α-Ga, uniaxial [100] strain of +1% | GGA-PBEsol (remark: doubtful: the k-mesh, or the interpolation on it, may be too coarse) | electron-phonon resistivity at 300 K: 13.4 μΩ cm; vs experiment: unstrained Ga (Cmce): resistivity = 14.85 μΩ cm (295 K, ideal, residual resistivity subtracted)
alpha-Ti (P63/mmc), -1.6% biaxial strain in the (0001) plane | r2SCAN meta-GGA | electron-phonon resistivity at 300 K: 42.7 μΩ cm; vs experiment: unstrained Ti (P63/mmc): resistivity = 42 μΩ cm (293 K, handbook value)
rock-salt LaS, biaxial ε_∥ = -1%, (001) plane | r2SCAN meta-GGA | electron-phonon resistivity at 300 K: 17.0 μΩ cm; vs experiment: unstrained LaS (Fm-3m): resistivity = 25 μΩ cm (295 K)
hcp Ag, uniaxial [1-100] strain of +3% | r2SCAN meta-GGA | electron-phonon resistivity at 300 K: 2.1 μΩ cm; vs experiment: unstrained Ag (Fm-3m): resistivity = 1.6 μΩ cm (bulk)
Mo (Im-3m), +1.5% shear strain between [110] and [001] | r2SCAN meta-GGA | electron-phonon resistivity at 300 K: 5.4 μΩ cm; vs experiment: unstrained Mo (bcc, Im-3m): resistivity = 5.2 μΩ cm (273 K)
Cu | r2SCAN meta-GGA | electron-phonon resistivity at 300 K: 1.7 μΩ cm; vs experiment: resistivity = 1.72 μΩ cm (bulk)
TiTaNbC3 (I4mm) | GGA-PBEsol | electron-phonon resistivity at 300 K: 16.0 μΩ cm
breithauptite (NiSb) | GGA-PBEsol | electron-phonon resistivity at 300 K: 8.8 μΩ cm
TaNbMo2 (Fm-3m) | GGA-PBEsol | electron-phonon resistivity at 300 K: 4.2 μΩ cm
tetragonal CoNiSi₄ (#123) | GGA-PBEsol | electron-phonon resistivity at 300 K: 7.0 μΩ cm
hexagonal ordered Hf₀.₅Zr₀.₅N (#187) | r2SCAN meta-GGA | electron-phonon resistivity at 300 K: 20.0 μΩ cm
CsCl-type CuSc | GGA-PBEsol | electron-phonon resistivity at 300 K: 21.6 μΩ cm